Calculated properties

tetragonal ZrIn₂Ga (I4/mmm), neutral vacant Ga site, simulation box of 36 atoms / DFT-PBEsol / average DOS within approximately ±0.4 eV of the Fermi level 0.421 states/eV per atom
trigonal MnIr₁₁Sn₁₂ (P-31m) / DFT-PBEsol / average DOS within approximately ±0.4 eV of the Fermi level 0.501 states/eV per atom / spin polarization around the Fermi energy -12.15 % / max. atomic spin moment ms 3.273 Bohr magnetons
rhombohedral Ag₆Cu (R-3) / HSE12 / average DOS within approximately ±0.2 eV of the Fermi level 0.214 states/eV per atom
L12 Ni3Ge (Pm-3m), Au substituting for Ni, 8.33% Au / MS-PBEl / average DOS within approximately ±0.4 eV of the Fermi level 0.561 states/eV per atom
monoclinic In₇P₂Sb₅ (Cm), neutral vacant P site (site 1 of 2), simulation box of 42 atoms / WC / calculated energy gap between occupied and unoccupied states 0.000 eV
full-Heusler ScPd₂Pb / DFT (r2SCAN) / a 6.647 angstrom / crystallographic density Dx 10.51 g/cm^3 / average nearest-neighbour interatomic distance 2.878 angstrom / minimum nearest-neighbour distance 2.878 angstrom [lab value: a = 6.63 Å (powder X-ray diffraction)]
InGeTe3 (P21/m), (010) surface, 4.2 Å film / r2SCAN+D3(BJ)+SOC / average DOS within approximately ±0.2 eV of the Fermi level 0.263 states/eV per atom
monoclinic Sr₂Rh₂Ga₃ (C2/m), Ni dopant on a Rh site, 1 out of 8 / DFT (LDA) (remark: doubtful: it includes the strain energy of another functional's geometry) / substitutional energy 0.77 eV
(110)-oriented tetragonal Pt₃Cu surface (P4/mmm), 7.7 Å thick / r2SCAN+SOC / average DOS within approximately ±0.2 eV of the Fermi level 1.146 states/eV per atom
triclinic Ta₂Sn₃Se₁₀ (P-1), neutral vacant Se site (site 2 of 5), 30-site supercell, all Δμ = 0 relative to the elemental phases / DFT (r2SCAN) (remark: doubtful: it includes the strain energy of another functional's geometry) / formation enthalpy 1.93 eV
monoclinic VPdTe₄ (Cm), 2D form, layer count 1 / HSE06+D3(BJ) (remark: doubtful) / work function 4.75 eV
Mo3VSe3Te5 (P3m1), neutral V-on-Mo antisite (site 2 of 3), 36-atom cell / hybrid DFT (HSE06) / average DOS within approximately ±0.4 eV of the Fermi level 0.201 states/eV per atom / spin polarization around the Fermi energy -8.41 % / net spin magnetization integrated over the cell 3.625 Bohr magnetons / max. atomic spin moment ms 1.639 Bohr magnetons
monoclinic Pb₆Sn₄S₆TeSe₃ (Cm) / DFT-PBEsol / Pb₃Sn₂S₃Se₂–Pb₃Sn₂S₃Te₂ mixing energy (R3m endmembers as reference) 3.312 meV atom⁻¹
Mg15Sb (P-6m2), Ag substituting for Mg (site 2 of 5), 1 in 45 / mBEEF / average DOS within approximately ±0.4 eV of the Fermi level 0.360 states/eV per atom
Ga4AlN3P2 (C2), Zn substituting for Ga (4-fold site), 1 in 12 / DFT (r2SCAN) / net spin magnetization integrated over the cell 1 Bohr magnetons / max. atomic spin moment ms 0.242 Bohr magnetons
monoclinic HfTi₂Ni₂Si₃ (Pm), Cu dopant on a Ni site (5-fold site), 1 out of 8 / DFT-PBEsol / average DOS within approximately ±0.4 eV of the Fermi level 0.817 states/eV per atom
(110)-oriented monoclinic Y₂NiF₈ surface (C2/m), 5.5 Å thick / DFT (r2SCAN) / surface energy σ 1.14 J/m^2
tetragonal NbSn₂ (I4/mcm) / DFT (r2SCAN) / volume 22.5 Å³/atom [lab value: NbSn2 (Fddd): volume 22.19 Å³/atom (diffraction)]
cubic RuPd₇ (Fm-3m), neutral O interstitial defect, 32-atom supercell, Ru-rich conditions / hybrid DFT (HSE06) (remark: doubtful: it includes the strain energy of another functional's geometry) / formation enthalpy 0.38 eV
trigonal CaMg₂S₃ (P-3m1) / hybrid DFT (HSE06) / calculated largest spacing between adjacent energy levels near the Fermi level 3.876 eV / calculated energy gap between occupied and unoccupied states 3.876 eV
Mg3Cd3Zn2O8 (C2/m) / DFT (LDA) / calculated largest spacing between adjacent energy levels near the Fermi level 0.938 eV / calculated energy gap between occupied and unoccupied states 0.938 eV
(100)-oriented orthorhombic La₂GeS₅ surface (Pbam), 11.6 Å thick / DFT (r2SCAN) / average nearest-neighbour interatomic distance 2.584 angstrom / separation of the film's two opposite outermost atomic planes 10.58 angstrom / minimum nearest-neighbour distance 2.279 angstrom
Rh2Pt5 (C2/m) / PET-OMat-S (machine-learned potential) / compression modulus 235 GPa
monoclinic ordered MnSi₀.₅Ge₀.₅ (P2₁) / N12 (remark: doubtful: it includes the strain energy of another functional's geometry) / MnSi–MnGe mixing energy (P213 endmembers as reference) 3.116 meV atom⁻¹
(11-20)-oriented trigonal BaMnP₂S₈ surface (P-3), 8.7 Å thick / HSEsol (remark: doubtful) / magnetic moment 0.25 μ_B/atom
MgIn2Ga2 (P4/mbm), (100) surface, 3.6 Å film / hybrid DFT (HSE06) / calculated energy band gap 0.00 eV
Y4ScAs5 (I4/m) / DFT (r2SCAN) / a 9.102 angstrom / unit cell dimension c 5.770 angstrom / crystallographic density Dx 5.386 g/cm^3 / average nearest-neighbour interatomic distance 2.838 angstrom / minimum nearest-neighbour distance 2.806 angstrom
tetragonal Ba₂NaLiTe₂F₂ (P-4m2) / hybrid DFT (HSE06) / a 4.574 angstrom / unit cell dimension c 10.07 angstrom / crystallographic density Dx 4.709 g/cm^3 / average nearest-neighbour interatomic distance 2.816 angstrom / average distance between Na and its 8 nearest neighbours 3.094 angstrom
monoclinic Al₂Ga₃N₃As₂ (C2) / r2SCAN+D3(BJ) (remark: doubtful: it includes the strain energy of another functional's geometry) / Ga₅N₃As₂–Al₅N₃As₂ mixing energy (C2 endmembers as reference) 18.22 meV atom⁻¹
cubic PdNi₇ (Fm-3m) / HSE12s (remark: doubtful: the run may have ended in a false, metastable or unconverged electronic or spin state) / average DOS within approximately ±0.4 eV of the Fermi level 0.334 states/eV per atom / spin polarization around the Fermi energy -36.47 % / max. atomic spin moment ms 1.209 Bohr magnetons
orthorhombic MnGa₆ (Cmcm), neutral vacant Mn site, simulation box of 28 atoms / DFT-PBEsol / mean outward relaxation of the nearest neighbours around the defect -0.048 angstrom / maximum host-atom displacement Δr_max 0.424 angstrom
monoclinic Co₃Cu₃Ni₂ (P2/m) / SCAN+rVV10 / magnetic moment 0.84 μ_B/atom